First-principles data

Within PBEsol, monoclinic La₂ScInO₆ in P2₁/c ((001) plane strained biaxially by +1.2%) is found to have a volume of 13.7 Å3/atom.
orthorhombic W₃Re in Immm (uniaxially strained by +1.5% along [001]) was studied in EAM (force field), where its strain energy per atom equals 4.455 meV per atom and its σ (uniaxial, tension positive) equals 6.334 GPa.
In the lab, unstrained TiO2 (anatase, I41/amd) shows an electron mass of 1 m_e (approximate). trigonal TiO₂ (titanium(IV) oxide) in P3₂21 (uniaxially strained by -1.6% along [1-100]) was studied in GLLB-SC, where its electron band mass equals 1.42 m_e.
Within PBE, tetragonal RuNiAl₂ in P4mm (uniaxially strained by +1.5% along [001], zero transverse strain) is found to have a mean nearest-neighbour distance of 2.554 Å, a minimum first-shell coordination distance d_min of Ru of 2.548 Å and a maximum first-shell bond length around ruthenium of 3.094 Å.
Within PBEsol, orthorhombic CdMnZnSe₃ in Imm2 (remark: not the ground state; doubtful: the gap is so narrow that the bands may be inverted) is found to have an electron band mass of 0.04 m_e.
monoclinic ordered Si₁.₅Ge₀.₅C in Cm (pressurized to 3 GPa) was studied in PBE, where its calculated E_g equals 0.00 eV.
Within RPBE, orthorhombic TiNbMo₂ in Imm2 is found to have a density of states within about 0.2 eV of the Fermi energy of 0.912 states/eV per atom and an average band velocity magnitude at E_F of 4.105 10⁵ m/s.
orthorhombic SnCdSeTe in Pmm2 was studied in GLLB-SC, where its electron band mass equals 0.31 m_e.
cubic NaLiSe in F-43m ((001) plane strained biaxially by -1.5%) was studied in PBE, where its density equals 2.699 g/cm³, its mean nearest-neighbour distance equals 2.792 Å, its minimum first-shell coordination distance d_min of Na equals 2.792 Å, its maximum first-shell bond length around sodium equals 2.792 Å and its (001) out-of-plane strain equals 0.917 %.
In experiments on FePt3 (Pm-3m), the volume is 14.42 Å³/atom (diffraction). tetragonal FePt₃ in P4/mmm was studied in SevenNet-l3i5 (machine-learned potential), where its volume equals 14.8 Å3/atom.
Within PET-MAD-S 1.6+D3(BJ) (machine-learned potential), rhombohedral BiSb₃SeTe₅ in R3m is found to have a B_0 of 32 GPa.
Within PBE, orthorhombic ZrVBi₃Sb in Pnnm is found to have a net spin moment of 0.21 Bohr magnetons per atom.
Within rev-vdW-DF2, NbReS2Se2 in P3m1 is found to have a volume of 19.6 Å3/atom.
Experimentally, unstrained In0.5Ga0.5P (alloy, F-43m) has a band gap of 1.9 eV (295 K). Within PBE0@PBE, trigonal ordered In₀.₅Ga₀.₅P in P3m1 ([1-100]–[11-20] shear strain: +1.8%) is found to have a calculated E_g of 2.07 eV.
Zr3HfO8 in P4/mmm (at 4.5 GPa) was studied in LDA, where its lattice parameter a equals 3.520 Å, its c equals 9.955 Å, its density equals 7.811 g/cm³ and its mean nearest-neighbour distance equals 2.155 Å.
Within PBEsol, tetragonal BiScO₃ (bismuth scandium oxide) in P4mm is found to have a ΔH_f of -2.37 eV atom⁻¹.
trigonal VSn₂Se₆ in P-3m1 was studied in PBE+D3(BJ), where its ΔH_f equals -0.41 eV atom⁻¹.
Within r2SCAN, trigonal ordered Sn₀.₂Si₀.₈C in P3m1 ([1-100]–[11-20] shear strain: +3.38%) is found to have a directional harmonic mean hole mass ⟨1/m_h*⟩⁻¹ of 0.590 m_e.
Within r2SCAN, a nanosheet of ordered NbS₁.₅Se₀.₅ (biaxial strain ε_∥ = +4.8%) is found to have a work function of 6.15 eV.
As measured, Mg0.5Zn0.5O (alloy) has a band gap of 4.5 eV (film). Within GW (G0W0@PBE), MgZnO2 in Pmn21 is found to have a calculated E_g of 3.49 eV.
rhombohedral K₃SbTe₄ in R3c was studied in PBE, where its directional harmonic mean hole mass ⟨1/m_h*⟩⁻¹ equals 0.945 m_e.
Within PBE, tetragonal Co₃Cu in I4/mmm is found to have a net spin moment of 1.27 Bohr magnetons per atom.
rhombohedral ordered Hg₀.₅Zn₀.₅Se in R-3m was studied in PBEsol (remark: without LO-TO splitting), where its highest phonon wavenumber at q = 0 (without LO–TO splitting) equals 152 cm-1.
Within r²SCAN+rVV10, trigonal CrHf₄NbN₆ in P-3m1 (uniaxially strained by +2.4% along [0001], zero transverse strain) is found to have a calculated E_g of 0.00 eV.